| Crystal | Symmetry | Theory | Result | observed |
|---|---|---|---|---|
| h-LuMnO3 | P63cm, hexagonal | revPBE+D3 | length of lattice vector a 6.014 angstrom; cell length c 11.465 angstrom | a = 6.046, c = 11.41 Å (hexagonal) |
| Heusler Ni2MnSn | Fm-3m | vdW-DF3-opt2 | length of lattice vector a 6.006 angstrom | a = 6.052 Å (L2_1) |
| C15 RbBi2 | - | PBE | length of lattice vector a 9.705 angstrom | a = 9.609 Å (C15) |
| Cu2ZnSiS4 | Pmn21, orthorhombic | HSE06+D3 | length of lattice vector a 7.248 angstrom; cell length b 6.377 angstrom; cell length c 6.078 angstrom | a = 7.437, b = 6.4, c = 6.139 Å (single crystal, 296 K, single-crystal X-ray diffraction, on the paper's own axes) |
| KInS2 | C2/c, monoclinic | BEEF-vdW | length of lattice vector a 11.237 angstrom; cell length b 11.238 angstrom; cell length c 15.327 angstrom; lattice angle β 100.69 degrees | - |
| celestite (SrSO4) | - | PBEsol | length of lattice vector a 8.337 angstrom; cell length c 6.860 angstrom | a = 8.354, b = 5.346, c = 6.867 Å (diffraction, on the paper's own axes) |
| Sr2SnS3F2 | Pnma | BEEF-vdW | length of lattice vector a 6.057 angstrom; cell length b 19.253 angstrom; cell length c 6.074 angstrom | a = 5.936, b = 18.842, c = 5.949 Å (diffraction, on the paper's own axes) |
| Cs2PdSe8 | I41/acd, tetragonal | PBEsol | length of lattice vector a 14.868 angstrom; cell length c 12.874 angstrom | - |
| wurtz-stannite Cu2MgSiS4 | - | vdW-DF2 | length of lattice vector a 7.718 angstrom; cell length b 6.660 angstrom; cell length c 6.376 angstrom | a = 7.563, b = 6.448, c = 6.179 Å (single crystal, single-crystal X-ray diffraction, on the paper's own axes) |
| YAg2 | I4/mmm | rev-vdW-DF2 | length of lattice vector a 3.714 angstrom; cell length c 9.174 angstrom | a = 3.701, c = 9.201 Å (MoSi2 type) |
| ErAu2 | I4/mmm, tetragonal | optB86b-vdW | length of lattice vector a 3.676 angstrom; cell length c 8.939 angstrom | a = 3.665, c = 8.932 Å (CaC2 type) |
| L12 ThRh3 | - | SCAN | length of lattice vector a 4.083 angstrom | a = 4.146 Å (diffraction) |